Formula; Symmetry; Case; Method; Remark; Result; measured
Fe3N4; #227; -; DFT (PBE); doubtful: it includes the strain energy of another functional's geometry; formation energy from the elements 0.0 eV per atom; -
BaSrHf2O6; Cmmm; -; DFT-LDA; -; atomic volume 14 A^3/atom; -
Au4N3Br2Cl; C2; +3% uniaxial strain along [100]; r2SCAN meta-GGA; -; atomic volume 20 A^3/atom; -
HfSiO4; I41md; -; r2SCAN meta-GGA; -; hole eff. mass (directional harmonic avg.) 1.793 mₑ; -
NaLiTaNbO6; R3; +0.5% uniaxial strain along [1-100]; DFT (PBE); -; calculated lowest direct bandgap 3.213 eV; -
Fe3Ni; #221; -; MS2; doubtful; calculated E_gap 0.0 eV; -
Sn2GeSiO8; #35; (010)-plane biaxial strain: -1.5%; MACE-MPA-0 (machine-learned potential); -; min. optical phonon freq. at Γ (imag. as negative) 134.9 1/cm; -
9R-ZnS; -; -; DFT (PBEsol); -; "elastic stiffness coefficient c33 147.8 GPa; elastic stiffness coefficient c44 29.38 GPa"; -
ordered ZrS0.75Se1.25; #156; -; r²SCAN+rVV10; doubtful; mean density of states in a window of roughly ±0.4 eV centred on E_F 0.182 states/eV per atom; -
Mn2Fe2PtNi5; #99; -; RPBE; -; "mean density of states in a window of roughly ±0.2 eV centred on E_F 0.981 states/eV per atom; DOS spin polarization near E_F -47.53 %; largest atomic spin magnetic moment 3.468 μB"; -
W3MoSe3Te5; #6; +0.8% uniaxial strain parallel to [010]; DFT-LDA; -; atomic volume 23 A^3/atom; -
NbP; #109; -; PET-MAD-S 1.6 (machine-learned potential); -; formation energy from the elements -1.1 eV per atom; -
KScGa8; #12; -; DFT (PBEsol); -; atomic volume 20 A^3/atom; -
RhPd; #123; -; DFT (PBEsol); without LO-TO splitting; highest phonon wavenumber at q = 0 (without LO–TO splitting) 233 1/cm; -
quartz (SiO2); #154; -; GW (G0W0@PBE); -; calculated E_gap 8.8 eV; band gap = 9.0 eV (quartz, approximate)
GeS; -; isolated sheet, in-plane ε_xx = ε_yy = +3%; rSCAN; doubtful: it relaxed to a cell whose proportions differ from the given one's by over 8%; calculated lowest direct bandgap 2.225 eV; -
Ga2SiO5; Pnma; -; MACE-MPA-0 (machine-learned potential); -; formation energy from the elements -2.3 eV per atom; -
CdI2-type CoBr2; -; AFM stacking of FM (10-11) layers; DFT-LDA; -; net magnetic moment μ 0.2 Bohr magnetons per atom; -
BaSe3; #113; +1.5% uniaxial strain parallel to [100]; HSE06 hybrid DFT; -; calculated lowest direct bandgap 1.785 eV; unstrained BaSe3 (P-421m): smallest direct gap = 1.7 eV (powder, optical absorption edge)
CuAl5; R-3c; -; EAM (force field); -; atomic volume 16 A^3/atom; -
AgZnBiS4; #82; at p = 0.5 GPa; DFT (PBE); -; atomic volume 25 A^3/atom; -
Li2TaNbO6; #38; -; DFT-LDA; -; atomic volume 13 A^3/atom; -
Sc2AgCuCl8; #81; (110)-plane biaxial strain: +1.5%; DFT (PBEsol); -; "lattice parameter c 10.75 Å; density 2.697 g cm⁻³; average nearest-neighbor distance ⟨d_NN⟩ 2.331 Å; minimum first-shell distance around Sc 2.340 Å; longest Sc bond length in the first coordination shell 2.352 Å; perpendicular strain ε_⊥ along the (110) normal -1.505 %"; -
TlIn; #74; -; DFT (PBE); -; atomic volume 29 A^3/atom; -
diamond cubic Si; #227; -; WC; -; "VRH shear modulus G 59.51 GPa; polycrystalline Young's modulus (Hill) 146.3 GPa; elastic stiffness coefficient c11 150.5 GPa; elastic stiffness coefficient c12 60.12 GPa; elastic stiffness coefficient c44 71.57 GPa"; shear modulus = 65.97 GPa (298 K), Young's modulus = 165 GPa (single crystal, whisker), C11 = 167.4 GPa (diamond structure, elastic wave velocity), C12 = 64 GPa (cubic, single crystal, 298 K, adiabatic), C44 = 80 GPa (single crystal, 300 K)
TiWS3Te; #156; -; PBE+D3(BJ); -; atomic volume 19 A^3/atom; -
epsilon-FeSi; P213; -1% biaxial strain in the (111) plane; DFT (PBEsol); -; "strain energy per atom 3.678 meV/atom; mean biaxial stress (tension positive) -5.299 GPa"; -
In2Ga4PAs5; #6; (001)-plane biaxial strain: +2.4%; DFT (PBE); -; atomic volume 26 A^3/atom; -
BiSb3Se2Te4; -; isolated sheet, in-plane ε_xx = ε_yy = +1%; DFT (PBE); -; calculated lowest direct bandgap 0.936 eV; -
ordered In0.75Ga0.25Se; #156; -; MACE-MPA-0+D3(BJ) (machine-learned potential); without LO-TO splitting; highest phonon wavenumber at q = 0 (without LO–TO splitting) 253 1/cm; -
Sr3PbF8; #221; -; DFT (PBE); -; atomic volume 17 A^3/atom; -
W3SiC4; #215; -; r2SCAN meta-GGA; doubtful: it includes the strain energy of another functional's geometry; formation energy from the elements 0.5 eV per atom; -